ZrReS2Te2 (P-6m2), at 1 GPa | rev-vdW-DF2 | mean atomic volume: 22.1 Å³/atom
hexagonal LiBr (lithium bromide) (P63/mmc, no. 194) | PET-OMAD-S+D3(BJ) (machine-learned potential) | mean atomic volume: 18.6 Å³/atom; vs observed: LiBr (Fm-3m): volume 20.81 Å³/atom (diffraction)
orthorhombic ordered YAlGe0.75Si0.25 (Amm2, no. 38) | DFT-PBEsol | mean atomic volume: 19.7 Å³/atom
TiTaRu2 (P4/mmm) | PET-MAD-S 1.6 (machine-learned potential) | mean atomic volume: 15.3 Å³/atom
W2SSe3 (Pmn21) | GFN1-xTB (tight binding) | mean atomic volume: 18.4 Å³/atom
monoclinic InGa4AlN6 (Cm, no. 8) | GFN1-xTB (tight binding) | mean atomic volume: 13.5 Å³/atom
tetragonal SnS2 (tin disulfide) (I-42d, no. 122) | PBE+D3(BJ) | mean atomic volume: 26.5 Å³/atom
TaCu (R-3m) | PET-OMAD-S (machine-learned potential) | mean atomic volume: 15.0 Å³/atom
orthorhombic ordered Hf0.5Zr0.5WP2 (Pmm2, no. 25), -1.5% isotropic strain within the (010) plane | DFT-r2SCAN | mean atomic volume: 15.9 Å³/atom
rhombohedral TiSn3S8 (R-3m, no. 166) | SevenNet-l3i5 (machine-learned potential) | mean atomic volume: 23.5 Å³/atom
trigonal Cd3SSe2 (P3m1, no. 156) | DFT (LDA) | mean atomic volume: 26.5 Å³/atom
rhombohedral ordered LiCa2Zn0.5Cd0.5 (R-3m, no. 166) | PET-MAD-S 1.6 (machine-learned potential) | mean atomic volume: 27.6 Å³/atom
hexagonal lanthanum oxysulfide (P-3m1, no. 164), -2.4% uniaxial strain parallel to [0001] | DFT-PBEsol | mean atomic volume: 19.0 Å³/atom; vs observed: unstrained La2O2S (P-3m1): volume 19.70 Å³/atom (diffraction)
rhombohedral Co3NiGeSi3 (R3, no. 146), +2% isotropic strain within the (0001) plane | PET-OMat-S (machine-learned potential) | mean atomic volume: 11.6 Å³/atom
hcp gold | DFT-PBEsol | mean atomic volume: 17.0 Å³/atom; vs observed: volume 17.77 Å³/atom (diffraction)
orthorhombic ordered Ta0.5Nb0.5Sb (Imm2, no. 44) | DFT-PBEsol | mean atomic volume: 20.6 Å³/atom
orthorhombic AlB3N4 (Pmm2, no. 25), at 1.5 gigapascals | GFN1-xTB (tight binding) (remark: doubtful: it relaxed to a cell whose proportions differ from the given one's by over 8%) | mean atomic volume: 10.5 Å³/atom
orthorhombic TiSO5 (Pnma, no. 62), +0.8% isotropic strain within the (001) plane | DFT-PBEsol | mean atomic volume: 13.9 Å³/atom; vs observed: unstrained TiSO5 (Pnma): volume 12.95 Å³/atom (298 K, diffraction)
ZrVN2 (P4/mmm), at 2.5 GPa | DFT (LDA) | mean atomic volume: 10.1 Å³/atom
tetragonal MgCr2O4 (magnesium chromite) (I41/amd, no. 141) | PET-OMat-S (machine-learned potential) (remark: doubtful) | mean atomic volume: 10.9 Å³/atom; vs observed: volume 10.31 Å³/atom (diffraction)
Al2PAs (Pmm2) | GFN1-xTB (tight binding) | mean atomic volume: 21.5 Å³/atom
27R-silicon carbide (R3m, no. 160), +1.2% uniaxial strain parallel to [1-100] | Tersoff (force field) | mean atomic volume: 10.2 Å³/atom; vs observed: unstrained SiC (27-layer polytype, R3m): volume 10.34 Å³/atom (diffraction)
hexagonal Ni3CuIn2 (P-6m2, no. 187), at 12 gigapascals | SevenNet-0 (machine-learned potential) | mean atomic volume: 13.2 Å³/atom
orthorhombic AgIn2Au (Cmmm, no. 65) | DFT-PBE | mean atomic volume: 22.4 Å³/atom
PFeNi2O6 (R3) | MACE-MPA-0 (machine-learned potential) | mean atomic volume: 9.4 Å³/atom
monoclinic ordered Zr0.25Ti0.75O2 (P2/m, no. 10), -1% isotropic strain within the (010) plane | DFT-PBEsol | mean atomic volume: 10.8 Å³/atom
fluorite-type germanium dioxide, at 6 gigapascals | PET-OMAD-S (machine-learned potential) | mean atomic volume: 8.8 Å³/atom; vs observed: GeO2 (P42/mnm) at ambient pressure: volume 9.26 Å³/atom (diffraction)
ZrAg2 (I4/mmm) | PET-OMAD-S (machine-learned potential) | mean atomic volume: 18.3 Å³/atom
trigonal ordered Mg0.25Cd0.25Zn0.5O (P3m1, no. 156), P3m1 site ordering, fraction of unlike pairs = 40% | MACE-MPA-0 (machine-learned potential) | mean atomic volume: 13.4 Å³/atom
YScGaN3 (Imm2) | PET-OMat-S (machine-learned potential) | mean atomic volume: 12.2 Å³/atom
rhombohedral ordered YSc0.5In0.5N2 (R3m, no. 160), -1.2% isotropic strain within the (11-20) plane | DFT-PBEsol | mean atomic volume: 12.9 Å³/atom
tetragonal ordered MnSe0.5Te0.5 (P4/mmm, no. 123) | DFT-PBE (remark: not the ground state) | mean atomic volume: 21.9 Å³/atom